Calculated properties

Task: estimate the r2SCAN+rVV10 result for L21 AlCo2V.
Answer: density of states within about 0.2 eV of the Fermi level 0.305 states/eV per atom, mean Fermi velocity 3.291 10⁵ m/s, spin polarisation near the Fermi level 98.21 % and largest spin moment on one atom 1.109 μB
When it is measured, the ordered moment is 0.92 μB (for Co).

Q: What does HSE06 give for Co2WTa3 (space group Fmm2)?
A: The density of states within about 0.2 eV of the Fermi level is 0.600 states/eV per atom.